First-principles data

r²SCAN predicts that a neutral Ga vacancy in Sc2GaAlN4 (I-4) (32-atom cell) has a highest spin moment of any atom of 0.182 μ_B.

PBEsol+U predicts that Li4Nb3Mn3Te2O16 (Cm, No. 8) (remark: not the ground state) has a highest spin moment of any atom of 4.602 μ_B.

HSE06 predicts that rutile VO2 has a highest spin moment of any atom of 0.827 μ_B.

PBE gives the (001) surface of Sr2FeO4 (I4/mmm) (6.2 Å film) a highest spin moment of any atom of 2.774 μ_B.

PBE predicts that the (11-20) surface of NaCrSe2 (R-3m) (7.4 Å film) has a highest spin moment of any atom of 3.451 μ_B.

r²SCAN+rVV10 gives alpha-MoCl3 (C2/m, No. 12) a highest spin moment of any atom of 1.524 μ_B.

r²SCAN gives ilmenite CoTiO3 a highest spin moment of any atom of 2.598 μ_B. As measured, it has an ordered moment of 3.08 μB (ilmenite, for Co, 1.5 K, neutron powder diffraction).

PBE gives Mo_Sb (site 3 of 3) in BiSbTe2 (P3m1, No. 156) (1 in every 9 substituted) a highest spin moment of any atom of 2.241 μ_B.